With PET-OMat-S (machine-learned potential), we obtain for SiGe (P-3m1, trigonal) (+1.2% biaxial strain in the (0001) plane) (remark: without LO-TO splitting) a highest zone-center phonon frequency of 463 cm-1. When Si0.5Ge0.5 (diamond-type random alloy, Fd-3m) is measured, the highest zone-centre phonon is 490 cm⁻¹ (film, 300 K, Raman scattering).
With DFT-LDA, we obtain for PtS2 (P-3m1) (+1.6% biaxial strain in the (0001) plane, other dimensions held) (remark: without LO-TO splitting) a highest zone-center phonon frequency of 322 cm-1. As measured, PtS2 (P-3m1) has a highest zone-centre phonon of 343 cm⁻¹ (film, Raman).